DFT results

Compound & Space group & Functional & Mean atomic volume [Å^3/atom] & experiment \\
\hline
D03 Fe$_{3}$Co & - & r²SCAN & 11.4 & - \\
Zr$_{5}$Pd$_{6}$Sn$_{9}$ & R3m, No. 160 & r²SCAN & 23.1 & - \\
Nb$_{2}$NiSeS$_{4}$ & Cmcm, No. 63 & r²SCAN+rVV10 & 20.1 & - \\
Ni$_{4}$B$_{3}$ & P2$_{1}$/c, No. 14 & r²SCAN & 8.3 & Ni4B3 (C2/c): volume = 8.52 Å³/atom (diffraction) \\
Sr$_{3}$Zn$_{4}$As$_{2}$O$_{4}$ & I4/mmm, No. 139 & HSE & 16.5 & - \\
Mg$_{2}$TaB$_{4}$ & R$\bar{3}$m, No. 166 & r²SCAN & 11.0 & - \\
BaThNb$_{4}$Si$_{4}$C$_{2}$ & P4/mmm, No. 123 & r²SCAN & 18.1 & - \\
SrTa$_{2}$N$_{4}$ & Pnma, No. 62 & r²SCAN+rVV10 & 12.4 & - \\
LiMg$_{4}$CrF$_{12}$ & P2$_{1}$2$_{1}$2, No. 18 & r²SCAN & 10.8 & - \\
PbIn6Hf(BO3)8 & R-3 & r²SCAN & 10.9 & - \\
Magnéli phase V$_{5}$O$_{9}$ & - & r²SCAN & 10.0 & volume = 9.99 Å³/atom (diffraction) \\
Fe$_{6}$Al$_{7}$ & R$\bar{3}$m, No. 166 & r²SCAN & 13.2 & - \\
Bi$_{7}$Cu$_{8}$GeS$_{16}$ & Pm, No. 6 & r²SCAN & 21.6 & - \\
KAlSe$_{2}$ & I4/mcm, No. 140 & HSE & 26.6 & - \\
MnMoO$_{4}$ & Cmcm, No. 63 & r²SCAN+U & 14.1 & MnMoO4 (C2/m): volume = 14.23 Å³/atom (diffraction) \\
Na2LiSb & F-43m & r²SCAN+rVV10 & 22.7 & - \\